Calculated properties

Crystal, Space group, Case, Functional, Remark, Result, measured
Sr2Au2AsPO8, #38, -, MACE-MPA-0 (machine-learned potential), -, VRH shear modulus G 30.43 GPa; polycrystalline Young's modulus (Hill) 81.78 GPa; Poisson's ratio (Hill) 0.344; vL (polycrystal) 4.527 km s⁻¹; isotropic aggregate VS 2.210 km s⁻¹; θD from the mean sound velocity 297.8 K, -
ThCr2Si2-type BaRu2As2, I4/mmm, -, PET-OMAD-S (machine-learned potential), -, VRH shear modulus G 38.88 GPa; polycrystalline Young's modulus (Hill) 99.86 GPa; elastic stiffness constant C11 158.7 GPa; elastic stiffness constant C12 62.49 GPa; elastic stiffness constant C13 56.29 GPa; elastic stiffness constant C33 77.35 GPa, -
SnTe2, I4/mmm, -, DFT-HSE06, doubtful: it includes the strain energy of another functional's geometry, ΔHf -0.07 eV atom⁻¹, -
CoNi2Ge3, #123, -, DFT (LDA), -, density of states N(E) averaged over approximately EF ± 0.2 eV 0.684 states/eV per atom; spin polarisation near the Fermi level -18.90 %; highest spin magnetic moment among all atomic sites 0.300 Bohr magnetons, -
Al2NP, #26, -, M06-HF, -, calculated smallest direct gap 6.177 eV, -
In2Ga6Se7S, P3m1, +1% biaxial strain in the (0001) plane, HSE06+D3(BJ), without LO-TO splitting, highest phonon wavenumber at q = 0 (without LO–TO splitting) 323 cm^-1, -
BaPtZnIn, #160, +1.5% uniaxial strain along [0001], DFT-r2SCAN, without LO-TO splitting, highest phonon wavenumber at q = 0 (without LO–TO splitting) 185 cm^-1, -
Mn6ZnGaSn4, P6/mmm, -, DFT-PBEsol, -, V/N 17.3 Å3/atom, -
K3Ag3Sb2, #166, -, DFT (LDA), -, direction-averaged hole mass mh (harmonic mean) 0.385 m0, -
CSi7, Cm, -, DFT-r2SCAN, -, lowest ω_opt(Γ) (< 0 if imaginary) 126.2 cm^-1, -
Co2HfSi2, #139, -, HSE12s, -, calculated energy gap 0.00 eV, -
InS, #58, -, DFT-PBEsol, -, calculated smallest direct gap 1.474 eV, "smallest direct gap = 2.58 eV (orthorhombic, single crystal, 10 K, optical absorption)"
KIrS2, #160, +3% uniaxial strain along [0001], DFT-PBEsol, -, strain-induced change in total energy 4.104 meV atom⁻¹; axial stress under uniaxial loading (tensile positive) 2.371 GPa, -
CoCu2, #189, on the lattice of CoAl2, HISS, -, density of states N(E) averaged over approximately EF ± 0.2 eV 0.302 states/eV per atom; spin polarisation near the Fermi level -21.54 %; highest spin magnetic moment among all atomic sites 1.960 Bohr magnetons, -
InGeSb, #166, -, r2SCAN+SOC, -, density of states N(E) averaged over approximately EF ± 0.2 eV 0.136 states/eV per atom, -
MgAu2Al, #123, -, PET-OMat-S (machine-learned potential), -, ΔHf -0.49 eV atom⁻¹, -
Nb2ZnC, #194, "+2% biaxial strain in the (10-10) plane, other dimensions held", DFT-r2SCAN, -, lowest ω_opt(Γ) (< 0 if imaginary) 63.69 cm^-1, -
CoNi5, #65, -, DFT-r2SCAN, -, unit-cell edge length a 3.489 Å; lattice parameter b 10.45 Å; length of lattice vector c 3.475 Å; crystal density 9.240 g/cm^3; ⟨dNN⟩ 2.451 Å, -
In3GaP2Sb2, R3m, +3.6% biaxial strain in the (0001) plane, DFT-r2SCAN, without LO-TO splitting, highest phonon wavenumber at q = 0 (without LO–TO splitting) 333 cm^-1, -
Ag3Al2GaSe6, #5, -, DFT-PBEsol, -, "direction-averaged hole mass mh (harmonic mean) 0.164 m0; VRH shear modulus G 17.95 GPa; polycrystalline Young's modulus (Hill) 49.07 GPa; max. Γ phonon freq. (computed cell) 368.3 cm^-1; energy of mixing ΔE_mix (reference states: AgAlSe2 and AgGaSe2, both in space group P-4m2) 1.171 meV atom⁻¹; Poisson's ratio (Hill) 0.367", -
cubic Laves phase NbCr2, -, -0.8% uniaxial strain along [001], DFT-HSE06, -, calculated energy gap 0.00 eV, -
Mg3Hg3S4Te2, #156, -, MACE-MPA-0 (machine-learned potential), without LO-TO splitting, highest phonon wavenumber at q = 0 (without LO–TO splitting) 332 cm^-1, -
YNbO4, #141, +4.5% shear strain between [100] and [001], DFT-PBEsol, -, lowest ω_opt(Γ) (< 0 if imaginary) 81.29 cm^-1; one-third of the trace of the high-frequency dielectric tensor 4.085; n∞ (orientational average) 2.021, -
NaSnSb, #160, -, vdW-DF2, doubtful: it relaxed to a cell whose proportions differ from the given one's by over 8%, ΔHf -0.30 eV atom⁻¹, -